First-principles data

A neutral indium vacancy defect in monoclinic InS$_{3}$Y (P2$_{1}$/m, #11) was studied in r2SCAN, where its vacancy-induced Δμ$_{tot}$ equals 1 μ_B.
Within r2SCAN+rVV10, monoclinic AsCuHf$_{2}$(10-1) surface (P2$_{1}$/m, #11) is found to have a work function φ of 4.36 eV.
Within r2SCAN+rVV10, cubic Ta$_{5}$W$_{3}$ (Im-3m, #229) (no spin) is found to have a D$_{calc}$ of 17.87 g/cm³, a cohesive energy per atom of 8.42 eV/atom and a DOS at the Fermi level of 0.914 per eV per atom.
chalcostibite copper antimony disulphide(001) surface was studied in r2SCAN+rVV10, where its specific surface energy equals 0.39 J/m2.
hexagonal Cu$_{3}$La$_{3}$Pd$_{2}$ (P-62m, #189) was studied in r2SCAN+rVV10, where its net spin moment equals 0.00 μB/atom.
Within r2SCAN+rVV10, the (211) surface of YbAgS2 (I41/amd) is found to have a work function φ of 5.18 eV.
Within r2SCAN, orthorhombic GeLa$_{4}$Te$_{3}$ (Cmmm, #65) is found to have a shear modulus of elasticity of 31 GPa and a tensile modulus of 78 GPa.
Within r2SCAN, tetragonal InTa$_{3}$(001) surface (P4/mmm, #123) is found to have a r²SCAN adsorption energy of H of -0.64 eV.
Within the study of adsorption in HSE06+D4 (starting from r2SCAN's structures), hexagonal AlLa$_{3}$MgS$_{7}$(11-20) surface (P6$_{3}$, #173) is found to have an energy of adsorption of CO from the D4-corrected HSE06 hybrid functional of -0.51 eV.
orthorhombic LaMg$_{4}$Ni (Pmma, #51) was studied in r2SCAN, where its D$_{calc}$ equals 3.58 g/cm³, its energy relative to the most stable decomposition products equals 17 meV per atom, its cohesive energy per atom equals 2.71 eV/atom and its DOS at the Fermi level equals 0.68 per eV per atom.
Within r2SCAN+rVV10, triclinic As$_{7}$Bi$_{24}$PtS$_{48}$ (P1, #1) is found to have a bulk modulus B of 24 GPa.
Within HSE06, CaTe (F-43m) is found to have a theoretical energy band gap of 3.85 eV. Measurements on CaTe (Fm-3m) find an optical gap of 4.1 eV.